Calculated properties

* Ru4Ir in #8, -3% uniaxial strain along [010]: MACE-MPA-0 (machine-learned potential) cell volume per atom 13.8 Å³ per atom
* CaSi2 (calcium disilicide) in #213: DFT-PBEsol cell volume per atom 21.0 Å³ per atom; vs lab value: CaSi2 (P-3m1): volume 22.25 Å³/atom (diffraction)
* WMoSi2C4 in #156: DFT-PBEsol cell volume per atom 11.4 Å³ per atom
* ScAg2Mg in #225, -1.2% biaxial strain in the (110) plane: DFT-PBE cell volume per atom 19.0 Å³ per atom
* SnMgO2 in P21/m, -1% biaxial strain in the (001) plane: PET-OMAD-S (machine-learned potential) cell volume per atom 15.8 Å³ per atom
* InGa2AlP4 in #38, -1% biaxial strain in the (100) plane: GFN1-xTB (tight binding) cell volume per atom 22.6 Å³ per atom
* Hf4AlN3 in P63/mmc, +0.5% biaxial strain in the (0001) plane: DFT-PBEsol cell volume per atom 13.4 Å³ per atom
* Hf6ZrTaN8 in Fmm2, +3% biaxial strain in the (100) plane: DFT-PBEsol cell volume per atom 11.8 Å³ per atom
* GeSi2N4 in Pm, -2% uniaxial strain along [001]: DFT-PBE cell volume per atom 11.3 Å³ per atom
* gamma-germanium nitride: TPSS cell volume per atom 10.3 Å³ per atom
* CdZn3SSe3 in #160, -2% uniaxial strain along [1-100]: SevenNet-l3i5 (machine-learned potential) cell volume per atom 24.1 Å³ per atom
* Na2NbAsO6 in #155: DFT-PBEsol cell volume per atom 14.0 Å³ per atom